DFT results

LuCuSSe [P3m1, no. 156] by PET-OMat-S+D3(BJ) (machine-learned potential) => formation energy -1.32 eV per atom
GaVO4 [Cmcm, no. 63] by DFT-PBEsol => bulk modulus B0 104 GPa
Ti2InAl [I-4m2, no. 119] by SCAN => volume 17.6 Å³ per atom
KAlSe2O8 [C2/m, no. 12] by DFT-r2SCAN => CBM effective mass 0.60 m₀
Mg2ZrIn [P4/mmm, no. 123] by DFT-PBEsol => min. optical phonon freq. at Γ (imag. as negative) 130.5 1/cm, ρph(300 K) in the ab plane 16.33 uOhm cm, ρph(300 K) along c 17.96 uOhm cm, electron-phonon coupling strength λ 0.187, 300 K electron mean free path 11.80 nm
NaFeS3 [R-3, no. 148] by DFT-r2SCAN => elastic constant C44 8.34 GPa, Hill-averaged Poisson ratio 0.377, vL (polycrystal) 4.414 km/s, S-wave velocity of the polycrystalline material 1.962 km/s, Debye temperature from elastic constants 246.6 K
MoCo2 [Immm], +3% biaxial strain in the (001) plane by DFT-PBEsol => net spin moment 0.42 μB per atom
Rb2Ag2TiSe4 [C222, no. 21] by r2SCAN+D3(BJ)-ATM => formation energy -1.08 eV per atom
TaBiV2O10 [Amm2, no. 38], on the lattice of TaNbV2O10 by DFT-HSE06 => theoretical minimum direct band gap 2.562 eV
HfZrPb [P4/nmm, no. 129], on the lattice of HfZrSn by DFT-r2SCAN => avg. NN distance rNN 2.946 Å, average of the 9 shortest interatomic distances from the Pb site 3.002 Å
BaSrHgSb2 [Cmc2_1, no. 36] by DFT-PBEsol (remark: doubtful: the gap is so narrow that the bands may be crossed or inverted) => theoretical minimum direct band gap 0.121 eV
SrCaAu2Zn [Imm2, no. 44] by DFT-r2SCAN => min. optical phonon freq. at Γ (imag. as negative) 52.97 1/cm
PtAu2Cu4 [I4/mmm] by r2SCAN+SOC => volume 15.1 Å³ per atom
ScZn2 [Imma, no. 74], on the lattice of TmZn2 by OFR2 => theoretical Eg 0.00 eV
TaAg2Al3 [P4mm, no. 99] by SOGGA11 => mean density of states in a window of roughly ±0.2 eV centred on EF 0.452 states/eV per atom
Co2HfSi2 [I4/mmm], at 2 GPa by WC => mean density of states in a window of roughly ±0.2 eV centred on EF 0.497 states/eV per atom
CdAl3N [Pm-3m], on the lattice of CdSc3N by TM => mean density of states in a window of roughly ±0.2 eV centred on EF 0.531 states/eV per atom
AlPt [Pmma, no. 51] by DFT-r2SCAN => formation energy -0.99 eV per atom [measured: AlPt (P213): formation enthalpy = -47.95 kcal/mol (298 K)]
RuRh4Al5 [P4/mmm, no. 123] by MACE-MPA-0 (machine-learned potential) => elastic constant C44 120.0 GPa, Hill-averaged Poisson ratio 0.257, vL (polycrystal) 6.731 km/s, S-wave velocity of the polycrystalline material 3.847 km/s, Debye temperature from elastic constants 534.1 K
In3AlSb3As [Cm, no. 8], -1% uniaxial strain along [100] by DFT-r2SCAN => min. optical phonon freq. at Γ (imag. as negative) 48.14 1/cm
CsIrSe2 [P-3m1], on the lattice of CsIrS2 by optB86b-vdW => min. optical phonon freq. at Γ (imag. as negative) 71.80 1/cm
GaAl2N3 [P-3m1, no. 164] by DFT-HSE06 => theoretical minimum direct band gap 5.558 eV [measured: GaAl2N3 (alloy, P63mc): band gap = 4.87 eV (film, optical transmittance and reflectance)]
ScSi2TaO8 [I-4, no. 82] by PET-OMAD-S (machine-learned potential) => bulk modulus B0 237 GPa
Al6N5P [P31m], -1.2% biaxial strain in the (0001) plane by DD-PBE0 => theoretical Eg 4.67 eV